Calculated properties

compound & space group & system & functional & remark & result & observed \\
\hline
CsRb$_{3}$Au$_{7}$Sn$_{2}$ & R3m & - & PBEsol & - & atomic volume 30.0 Å³ per atom & - \\
CdI2-type magnesium iodide & - & 2D form, 2L & HSE06@PBE & - & valence band maximum below the vacuum level 6.98 eV & - \\
AlB$_{5}$N$_{6}$ & Cm & - & rVV10 & - & lattice constant a 13.09 Å; b-axis lattice constant 2.598 Å; c 7.112 Å & - \\
CoCuGe$_{2}$ & Pmn2$_{1}$ & - & WC & - & electronic DOS in a window of about ±0.2 eV centered on the Fermi energy 0.396 states/eV per atom & - \\
InBGaAl$_{2}$P$_{5}$ & R3m & - & PBEsol & - & ΔH$_{mix}$ relative to In$_{2}$GaAl$_{2}$P$_{5}$ (R3m) and B$_{2}$GaAl$_{2}$P$_{5}$ (R3m) 61.75 meV/atom & - \\
tetragonal strontium hafnate & - & (100) face, t$_{film}$ = 5.7 Å & PBEsol & doubtful & computed smallest direct gap 3.825 eV & SrHfO3 (Pnma): band gap 6.1 eV (film, spectroscopic ellipsometry) \\
cesium hexaiodostannate(IV) & Fm-3m & (111) face, t$_{film}$ = 20.0 Å & PBEsol & doubtful: the gap is so narrow that the bands may be crossed or inverted & computed E$_{g}$ 0.13 eV & - \\
BiSb3STe5 & Cm & - & PBE+D3(BJ) & - & atomic volume 30.5 Å³ per atom & - \\
TiW$_{2}$ & Fmmm & - & PBEsol & - & lattice constant a 3.139 Å; b-axis lattice constant 4.491 Å; c 13.34 Å; D$_{calc}$ 14.67 g/cc; nearest-neighbor distance averaged over all atoms 2.711 Å; shortest nearest-neighbor distance 2.700 Å & - \\
La$_{5}$Pb$_{3}$ & P6$_{3}$/mcm & Cd-on-Pb substitution, 16.7% Cd doping & r2SCAN & - & lattice constant a 9.582 Å; c 7.128 Å; ⟨d$_{NN}$⟩ (dopant site, 11-fold coordination) 3.595 Å; relative change in volume per atom -0.566 % & - \\
ordered Sn$_{0.25}$Ge$_{0.75}$Te & Pm-3m & - & PET-MAD-S 1.6 (machine-learned potential) & - & incompressibility 44 GPa & Sn0.25Ge0.75Te (alloy, R3m): bulk modulus 34 GPa (resonant ultrasound spectroscopy at room temperature) \\
WMo2Si6 & C222 & neutral Mo-on-W antisite, 36-atom cell, from the pure elements & rev-vdW-DF2 & doubtful: it includes the strain energy of another functional's geometry & formation energy -0.59 eV & - \\
La$_{4}$N$_{2}$Se$_{3}$ & Pnnm & (100) face, t$_{film}$ = 14.4 Å & HSEsol & - & valence band maximum below the vacuum level 3.63 eV & - \\
half-Heusler LiMgP & F-43m & Si-on-P substitution, 1 of 16 replaced & r2SCAN & - & lattice constant a 5.996 Å; ⟨d$_{NN}$⟩ (dopant site, 8-fold coordination) 2.616 Å; relative change in volume per atom 0.965 % & - \\
platinum(IV) sulfide & P-3m1 & 2D form, 3L & PBE & - & valence band maximum below the vacuum level 5.41 eV & - \\
TaVP2 & Imm2 & (010) surface, 4.9 Å film & r2SCAN & - & work function φ 4.79 eV & - \\
CuSnO$_{2}$ & P4mm & - & SevenNet-l3i5 (machine-learned potential) & doubtful: it includes the strain energy of another functional's geometry & ΔH$_{f}$ -0.85 eV per atom & - \\
ordered WS$_{1.5}$Se$_{0.5}$ & Cm & 2D form, 1 monolayer & rev-vdW-DF2 & - & electron affinity 3.67 eV & - \\
In$_{5}$P$_{3}$Bi$_{2}$ & I-4m2 & (100) face, t$_{film}$ = 8.8 Å & revPBE & doubtful: it includes the strain energy of another functional's geometry & specific surface energy 0.27 J/m2 & - \\
CoCu$_{2}$ & I4/mmm & (110) face, t$_{film}$ = 3.5 Å & PBEsol & - & total magnetic moment per atom 0.60 Bohr magnetons per atom & - \\
zincblende zinc(II) sulfide & F-43m & - & Stillinger-Weber (force field) & - & atomic volume 19.7 Å³ per atom & volume 20.51 Å³/atom (diffraction) \\
A-type yttrium(III) oxide & - & (11-20) face, t$_{film}$ = 9.2 Å & PBE & - & electron affinity 1.56 eV & Y2O3 (Ia-3): electron affinity 1.84 eV \\
MgZnSSe & P3m1 & (11-20) surface, 6.1 Å film & RPBE+D3 & - & electron affinity 3.24 eV & - \\
Al$_{5}$Sb$_{4}$Bi & I-4m2 & - & PBE & - & lattice constant a 4.427 Å; c 31.36 Å & - \\